{"compound": "intermetallic Rh2CdSn", "space_group": "Fm-3m", "method": "AM05", "cell volume per atom [Å3/atom]": 16}
{"compound": "strontium zirconium tin oxide (Sr2ZrSnO6)", "space_group": "I4/m", "method": "MACE-MPA-0 (machine-learned potential)", "cell volume per atom [Å3/atom]": 14}
{"compound": "ordered In0.375Ga0.625Sb", "space_group": "Pm", "method": "PET-OMAD-S (machine-learned potential)", "cell volume per atom [Å3/atom]": 31}
{"compound": "BaAlBO3F2", "space_group": "P-62c", "method": "PBEsol", "cell volume per atom [Å3/atom]": 12, "observed": "BaAlBO3F2 (P63/m): volume 12.12 Å³/atom (diffraction)"}
{"compound": "GePb3C4", "space_group": "Pmm2", "method": "rev-vdW-DF2", "cell volume per atom [Å3/atom]": 17}
{"compound": "niobium tungsten molybdenum sulfide (NbWMo2S8)", "space_group": "Cm", "system": "-2.4% uniaxial deformation along [010]", "method": "GFN1-xTB (tight binding)", "cell volume per atom [Å3/atom]": 17}
{"compound": "orthorhombic silicon disulfide", "space_group": "Ibam", "method": "PET-OMAD-S+D3(BJ) (machine-learned potential)", "cell volume per atom [Å3/atom]": 22, "observed": "volume 24.96 Å³/atom (diffraction)"}
{"compound": "PbSn4S5", "space_group": "I4/mmm", "system": "+0.75% biaxial strain in the (001) plane", "method": "PET-OMAD-S (machine-learned potential)", "cell volume per atom [Å3/atom]": 24}